Formula; System; measured; Method; Work function [eV]
orthorhombic iridium monosilicide(001); slab thickness = 6.3 Å; IrSi (Pnma): work function = 5.08 eV (photoemission in UHV); DFT (PBE); 4.83